Q: What does r²SCAN give for Ti4N3 [I4/mmm]?
A: The volume is 10.7 Å³ per atom.

Q: What does GGA-PBEsol give for Pb substituting for In (site 1 of 2) in InSb-IV [Cmcm] (1 in 12) (remark: doubtful)?
A: The average DOS within approximately ±0.4 eV of the Fermi level is 0.365 states/eV per atom.

Task: estimate the r²SCAN result for the (11-20) surface of FeIr2Pd [R-3m] (8.1 Å film).
Answer: average DOS within approximately ±0.2 eV of the Fermi level 1.065 states/eV per atom, spin polarisation near the Fermi level 1.94 % and maximum site-projected spin moment 3.220 Bohr magnetons

Task: estimate the MACE-MPA-0 (machine-learned potential) result for a (010)-oriented In2TeMoO8 surface [Cmmm] (10.4 Å thick).
Answer: surface energy γ 0.54 J m-2

Task: estimate the SOGGA result for Ag substituting for Ti (site 2 of 3) in Ti3TaAl2C2 [P3m1] (1 in 12) (remark: doubtful: it includes the strain energy of another functional's geometry).
Answer: substitution energy 3.94 eV

Q: What does GGA-PBEsol give for Mn3Co4Ni5 [Amm2]?
A: The unit-cell edge length a is 3.452 angstrom, the cell length b is 14.77 angstrom and the c-axis length is 4.925 angstrom.

Task: estimate the LDA result for a (110)-oriented Ir2RhTe6 surface [C2/m] (7.9 Å thick).
Answer: average DOS within approximately ±0.2 eV of the Fermi level 0.692 states/eV per atom

Q: What does LDA give for HgAlGaTe2Se2 [P1]?
A: The harmonic average of the effective mass of holes over crystal directions is 0.244 m_0 and the E_mix (ref. HgGa2Te2Se2 and HgAl2Te2Se2, both P1) is 3.943 meV per atom.

Task: estimate the optPBE-vdW result for a (001)-oriented CoVSi surface [Pnma] (13.5 Å thick).
Answer: average DOS within approximately ±0.2 eV of the Fermi level 0.956 states/eV per atom

Task: estimate the PET-OMat-S (machine-learned potential) result for NiCoCr16 [C2/m].
Answer: formation enthalpy 0.09 eV/atom

Q: What does rVV10 give for a nanosheet of GaYI4 [C2/m] (layer number N = 1)?
A: The harmonic average of the effective mass of holes over crystal directions is 0.679 m_0.

Task: estimate the LDA result for a neutral tin monovacancy in SnZnPdIr [I-4m2] (periodic cell with 32 atoms).
Answer: average DOS within approximately ±0.4 eV of the Fermi level 0.315 states/eV per atom

In the lab, CuLaOTe (P4/nmm) shows a band gap of 2.4 eV (powder, optical measurement).
Q: What does GW (G0W0@PBEsol) give for CuLaOTe [P4/nmm]?
A: The calculated width of the largest electronic gap close to EF is 2.356 eV and the calculated HOMO-LUMO energy gap ΔEHL is 2.356 eV.

Task: estimate the HISS result for a (11-20)-oriented VBaAsO6 surface [P312] (7.5 Å thick).
Answer: E_vac − E_VBM 8.79 eV

Q: What does HSE12 give for a (11-20)-oriented AlScN2 surface [P3m1] (8.3 Å thick)?
A: The E_vac − E_VBM is 5.27 eV.

Q: What does r2SCAN+D3(BJ) give for ZrS [P4/nmm]?
A: The average DOS within approximately ±0.4 eV of the Fermi level is 0.566 states/eV per atom.